First-principles data

YSc2BN4 (I-4m2) / PET-OMAD-S (machine-learned potential) / average volume per atom 11 Å³/atom
H4NF (P63mc) / r²SCAN / average volume per atom 10 Å³/atom [measured: volume = 10.17 Å³/atom (diffraction)]
body-centered cubic Co / GGA-PBEsol / average volume per atom 11 Å³/atom [measured: Co (Fm-3m): volume = 11.13 Å³/atom (diffraction)]
Ba2GaTaO6 (Fm-3m) / GGA-PBEsol / average volume per atom 13 Å³/atom
T2-MgAl2C2 / revPBE / average volume per atom 12 Å³/atom [measured: volume = 11.49 Å³/atom (298 K, diffraction)]
In3P2As (P3m1) / SevenNet-0 (machine-learned potential) / average volume per atom 27 Å³/atom
CaAgAs (P63/mmc) / PET-MAD-S 1.6 (machine-learned potential) / average volume per atom 22 Å³/atom [measured: CaAgAs (P-62m): volume = 21.32 Å³/atom (diffraction)]
HgF2 (Fm-3m) / GGA-PBE / average volume per atom 15 Å³/atom [measured: volume = 14.17 Å³/atom (diffraction)]
Ti3NbCo12 (Cmmm), at 5 GPa / GGA-PBEsol / average volume per atom 11 Å³/atom
rhombohedral Sb2Se3 / PBE+D3(BJ) / average volume per atom 26 Å³/atom [measured: Sb2Se3 (Pnma): volume = 27.09 Å³/atom (diffraction)]
KLaSn2O6 (P4/mmm), +1.6% equibiaxial strain in (001) / r²SCAN / average volume per atom 14 Å³/atom
As2FeAlO6 (R3m) / GGA-PBEsol / average volume per atom 12 Å³/atom